Simulation summary

1. rhombohedral Cs₂AuH (R3̄m, rhombohedral): DFT-r2SCAN volume 40 Å³ per atom
2. orthorhombic TbSBr (Pmmn, orthorhombic): rVV10 (remark: not the ground state) volume 29 Å³ per atom
3. trigonal RbInSbH (P3m1, trigonal): DFT (LDA) volume 27 Å³ per atom
4. trigonal RhAg (P3̄m1, trigonal): vdW-DF3-opt1 volume 15 Å³ per atom
5. tetragonal LuRhAu₂ (P4/mmm, tetragonal): DFT (LDA) volume 17 Å³ per atom
6. rhombohedral TiSeHI (R3m, rhombohedral): DFT (LDA) volume 17 Å³ per atom
7. monoclinic nitrogen monosulfide (P2₁/c, monoclinic): rVV10 volume 17 Å³ per atom
8. orthorhombic ordered In₀.₆Ga₀.₄As (Imm2, orthorhombic): PET-MAD-S 1.6 (machine-learned potential) volume 26 Å³ per atom
9. orthorhombic C2A (Ima2, orthorhombic): DFT-HSE06 volume 11 Å³ per atom
10. tetragonal Ta₈NiSi₃ (P422, tetragonal): DFT-PBEsol volume 16 Å³ per atom
11. B2 LuZn (Pm3̄m, cubic): DFT-HSE06 volume 22 Å³ per atom [experiment: volume 21.27 Å³/atom (diffraction)]
12. rhombohedral Cu₂Zn₃ (R3̄m, rhombohedral): vdW-DF-C09 volume 12 Å³ per atom
13. orthorhombic Sr₂HgF₆ (Immm, orthorhombic): SevenNet-0 (machine-learned potential) volume 16 Å³ per atom
14. ilmenite-type magnesium metagermanate: DFT-r2SCAN volume 10 Å³ per atom [experiment: volume 9.67 Å³/atom (diffraction)]
15. LaAuSb2 (P4/nmm): DFT-HSE06 volume 26 Å³ per atom [experiment: volume 25.66 Å³/atom (diffraction)]
16. orthorhombic Sb₂Te₅ (Fdd2, orthorhombic): DFT-r2SCAN volume 43 Å³ per atom